formula & space group & case & theory & remark & result & measured \\
\hline
HfTiNbGe & P4mm & - & PBEsol & - & lowest q = 0 optical phonon frequency ν$_{opt}$ (minus sign if imaginary) 138.1 cm⁻¹ & - \\
TiCuAu & I4mm & - & MACE-MPA-0 (machine-learned potential) & - & lowest q = 0 optical phonon frequency ν$_{opt}$ (minus sign if imaginary) 151.8 cm⁻¹ & - \\
CdS & R3m & - & r2SCAN & without LO-TO splitting & highest-frequency Γ mode without LO–TO splitting 295 cm⁻¹ & CdS (F-43m): highest zone-centre phonon = 246 cm⁻¹ (film, 4.1 nm, 100 K, in situ resonant Raman) \\
Ba$_{2}$AuAl$_{2}$ & R$\bar{3}$m & - & r2SCAN & - & ρ$_{calc}$ 4.991 g/cm³; average nearest-neighbor distance 2.946 Å; lattice parameter a 4.396 Å; lattice constant c 31.35 Å; avg. NN distance at the Au site (6 neighbors) 2.628 Å & - \\
TiZn$_{2}$Si & P4/mmm & +2% biaxial strain in the (001) plane, other dimensions held & SOGGA & - & DOS within ~0.2 eV of E$_{F}$ 0.307 states/eV per atom; Fermi-surface average of v$_{F}$ 6.230 10⁵ m/s; ΔE vs. the undeformed cell 10.26 meV/atom; average in-plane stress (tensile positive) 6.110 GPa & - \\
Ca$_{2}$CdAl$_{7}$ & P4mm & - & HSE06 & - & mean atomic volume 21.5 Å3/atom & - \\
BaLu2O4 & Fd-3m & - & PBEsol & without LO-TO splitting & highest-frequency Γ mode without LO–TO splitting 581 cm⁻¹ & - \\
TiSn$_{3}$SSe$_{7}$ & P3m1 & - & TASK & - & electron effective mass 0.89 m_e & - \\
orthorhombic CaGeO$_{3}$ perovskite & - & - & HSE06 & - & calculated minimum vertical band gap 3.997 eV & - \\
Cd$_{3}$HgS$_{2}$Se$_{2}$ & R3m & - & HSE06 & - & calculated band gap 1.12 eV & - \\
Fe$_2$ErSi$_2$ & I4/mmm & under biaxial strain of -1% in the (001) plane & MS-B86bl & - & magnetic moment 0.89 μ_B/atom & - \\
KMgSbCl6 & P312 & - & PBEsol+D3 & - & formation enthalpy -1.59 eV per atom & - \\